tetragonal germania, -1% (001) biaxial strain / GGA-PBE / volume: 9.6 Å³/atom; vs experiment: unstrained GeO2 (P42/mnm): volume = 9.23 Å³/atom (diffraction)
AlFeLa2O6 (P4/mmm), P = 1.5 GPa / GGA-PBE / lattice constant a: 3.812 Å / lattice constant c: 7.692 Å / density: 6.784 g/cm³ / mean distance to the nearest neighbour: 2.058 Å / shortest distance from La to its first shell of neighbours: 2.696 Å / longest distance from La to its first shell of neighbours: 2.709 Å
ordered Ge0.5Si0.5O2 (Cmmm), -1.5% (001) biaxial strain / GGA-PBE / volume: 8.7 Å³/atom
Ag3Sb (Pm-3m), P = 10 GPa / revTPSS / density of states within about 0.2 eV of the Fermi level: 0.270 states/eV per atom
molybdenum diselenide (MoSe2), 2D form, -2.4% in-plane uniaxial strain perpendicular to the shortest lattice vector / GGA-PBEsol / ionization energy: 5.32 eV
Mn2SSe (P-6m2), at 15 GPa / GGA-PBE / calculated band gap: 0.00 eV
cubic perovskite SZO / WC (remark: doubtful: it includes the strain energy of another functional's geometry) / formation energy: -3.32 eV/atom; vs experiment: SrZrO3 (Pnma): formation enthalpy = -422.6 kcal/mol (298 K)
ordered MoSe1.5Te0.5 (P3m1), uniaxial strain ε = +1% along [11-20] / PBE+D3(BJ) / calculated band gap: 0.55 eV; vs experiment: MoSe1.5Te0.5 (alloy, P63/mmc): optical gap = 1.42 eV (1 layer, photoluminescence peak)
CHfN4Ti4 (Imm2), same cell size and shape as HfZr4CN4 / SCAN / density of states within about 0.2 eV of the Fermi level: 0.428 states/eV per atom
FeMnNiPt (Pmm2), (001)-plane biaxial strain: -1.5%, cell clamped out of plane / GGA-PBEsol / density of states within about 0.4 eV of the Fermi level: 1.010 states/eV per atom / largest spin moment on one atom: 3.323 μB
EuRh9Ge4 (I4/mcm) / PBE+U / largest spin moment on one atom: 6.710 μB
lithium metagermanate (Li2GeO3) (Cmc2_1) / GGA-PBEsol / formation energy: -2.05 eV/atom